Simulation summary

PET-OMAD-S (machine-learned potential) predicts that hcp Cd (-3% biaxial strain in the (0001) plane) has a volume of 21 Å³/atom. Experiment gives unstrained Cd (P63/mmc) a volume of 21.59 Å³/atom (diffraction). r2SCAN predicts that LiBiZr$_{2}$O$_{6}$ (lithium bismuth zirconium oxide) (space group P4/mmm) has a volume of 14 Å³/atom. PBE+D3(BJ)+U predicts that NaCl-type CuCl has a volume of 16 Å³/atom. Measurements on CuCl (P63mc) find a volume of 21.25 Å³/atom (diffraction). revTPSS gives B2 BeNi a volume of 9 Å³/atom. PBEsol gives the Pr-Pt-Ga compound PrPtGa$_{3}$ (space group I$\bar{4}$m2) a volume of 18 Å³/atom. SevenNet-l3i5 (machine-learned potential) predicts that matlockite PbFCl has a volume of 21 Å³/atom. Measurements on it find a volume of 20.40 Å³/atom (diffraction). PET-OMat-S (machine-learned potential) predicts that the Pt-Mn compound PtMn (space group P4/mmm) (+2% uniaxial strain along [001]) (remark: doubtful: it relaxed to a cell whose proportions differ from the given one's by over 8%) has a volume of 15 Å³/atom. When unstrained PtMn (P4/mmm) is measured, the volume is 14.66 Å³/atom (diffraction). LDA predicts that bcc Ta has a volume of 17 Å³/atom. In the lab, it shows a volume of 18.01 Å³/atom (diffraction). SCAN gives Zn2Cd2SeTe3 (space group R3m) a volume of 30 Å³/atom. rVV10 gives SnGeSb$_{4}$S$_{8}$ (space group C2/m) a volume of 25 Å³/atom. MACE-MPA-0 (machine-learned potential) predicts that Ti$_{2}$SiO$_{6}$ (space group C2) has a volume of 17 Å³/atom. optB88-vdW gives ordered Ta$_{0.2}$Nb$_{0.8}$As (space group C2/m) a volume of 19 Å³/atom. r2SCAN predicts that TaNbO$_{5}$ (tantalum niobium oxide) (space group Cmcm) has a volume of 19 Å³/atom. MACE-MPA-0 (machine-learned potential) predicts that TiRu$_{6}$Ge$_{3}$Si$_{3}$ (space group P3m1) has a volume of 15 Å³/atom. PBE gives KLiHfN$_{2}$ (potassium lithium hafnium nitride) (space group P$\bar{4}$m2) a volume of 18 Å³/atom. PBEsol predicts that CrMnB$_{4}$ (chromium manganese boride) (space group Pmmm) (remark: not the ground state) has a volume of 7 Å³/atom. GFN1-xTB (tight binding) predicts that hexagonal close-packed Pd has a volume of 16 Å³/atom. When Pd (Fm-3m) is measured, the volume is 14.75 Å³/atom (diffraction). PBE gives Co2ZrSi2 (space group I4/mmm) a volume of 14 Å³/atom. PBE predicts that Ti$_{2}$N$_{2}$O (space group Cc) has a volume of 11 Å³/atom. r2SCAN gives ordered Mg$_{0.25}$Zn$_{0.75}$O (space group Cm) (-2.4% biaxial strain in the (100) plane) a volume of 12 Å³/atom. GFN1-xTB (tight binding) predicts that InGa$_{5}$As$_{5}$Sb (space group P3m1) (-1.2% biaxial strain in the (0001) plane) has a volume of 25 Å³/atom. PBE predicts that BaAu$_{4}$Sb$_{2}$ (barium gold antimonide) (space group R$\bar{3}$m) has a volume of 25 Å³/atom. PET-OMat-S+D3(BJ) (machine-learned potential) gives CaMgAsI (space group Pmm2) (+3% biaxial strain in the (001) plane) a volume of 36 Å³/atom. PBEsol predicts that SrNi2As2 (space group P4/nmm) has a volume of 17 Å³/atom.